{"compound": "Si4GeC3", "space_group": "P3m1", "method": "r2SCAN meta-GGA", "remark": "doubtful: the cell and its end members may not have kept one structure", "energy of mixing from SiC and SiGe in the P63mc structure [meV/atom]": 293.6}
{"compound": "Ge3Si3P4As2", "system": "sheet", "method": "DFT (PBE)", "computed widest gap near the Fermi level [eV]": 1.610, "computed gap between filled and empty levels [eV]": 1.610}
{"compound": "Mg2ZnO3", "space_group": "P3m1", "system": "Al_Zn (site 1 of 2), 1 in 6", "method": "DFT-LDA", "lattice constant a [Å]": 3.235, "lattice constant c [Å]": 15.22, "mean distance from the doped site to its 4 nearest neighbours [Å]": 1.792, "change in volume per atom [%]": 0.187}
{"compound": "(001) MnVO4 surface", "space_group": "P21/c", "system": "7.3 Å film", "method": "DFT (PBE)", "electron affinity [eV]": 5.84}
{"compound": "CdZn5S3Se3", "space_group": "P3m1", "method": "DFT (PBEsol)", "elastic constant C13 [GPa]": 41.91, "elastic constant C33 [GPa]": 129.5, "elastic constant C44 [GPa]": 22.75, "Poisson's ratio (Hill average)": 0.320}
{"compound": "ZnAs", "space_group": "Pbca", "system": "(001) surface, 7.6 Å film", "method": "PET-OMat-S (machine-learned potential)", "surface energy [J/m2]": 0.37}
{"compound": "Al2O3", "system": "(100) film, about 12 Å thick, with Ga for the outermost Al", "method": "DFT (PBE)", "computed band gap [eV]": 3.58}
{"compound": "(010) In2GaSb3 surface", "space_group": "Imm2", "system": "6.8 Å film", "method": "r2SCAN+rVV10", "remark": "doubtful: it includes the strain energy of another functional's geometry", "surface energy [J/m2]": 0.61}
{"compound": "GeSc2SeTe3", "space_group": "Imm2", "method": "r2SCAN+rVV10", "volume [Å³/atom]": 27.4}
{"compound": "cesium lithium sulfate", "space_group": "P63", "system": "V_S^{×}, 28-atom cell, from the pure elements", "method": "DFT (PBEsol)", "remark": "doubtful: it includes the strain energy of another functional's geometry", "defect formation energy [eV]": 14.26}
{"compound": "rock-salt yttrium monosulfide", "method": "DFT (PBEsol)", "density of states within about 0.2 eV of the Fermi level [states/eV per atom]": 0.435, "mean Fermi velocity [10⁵ m/s]": 9.042}
{"compound": "4H-zinc sulfide", "system": "In_Zn (site 1 of 2), 1 in 16", "method": "r2SCAN meta-GGA", "remark": "doubtful: the moment doesn't fit the electron count, so bands are partly filled on this k-mesh", "net spin moment of the cell [μB]": 0.778, "largest spin moment on one atom [μB]": 0.151}
{"compound": "CaGa2C2", "space_group": "P2/m", "method": "PET-OMat-S (machine-learned potential)", "energy of formation [eV/atom]": 0.49}
{"compound": "SnSSe", "space_group": "P21/m", "system": "S_Sn^{×}, 24-atom cell", "method": "HSE06@PBE", "computed widest gap near the Fermi level [eV]": 1.307, "computed gap between filled and empty levels [eV]": 1.307, "lab value": "SnSSe (alloy, P-3m1): band gap = 1.59 eV (nanostructure, diffuse reflectance)"}
{"compound": "germanium nitride", "space_group": "I-43d", "system": "V_Ge^{×}, 28-atom cell, N-rich", "method": "DFT (PBEsol)", "defect formation energy [eV]": 7.86}
{"compound": "W2MoTeO12", "space_group": "P1", "method": "DFT (PBEsol)", "remark": "doubtful", "mean electron mass [m_e]": 0.74}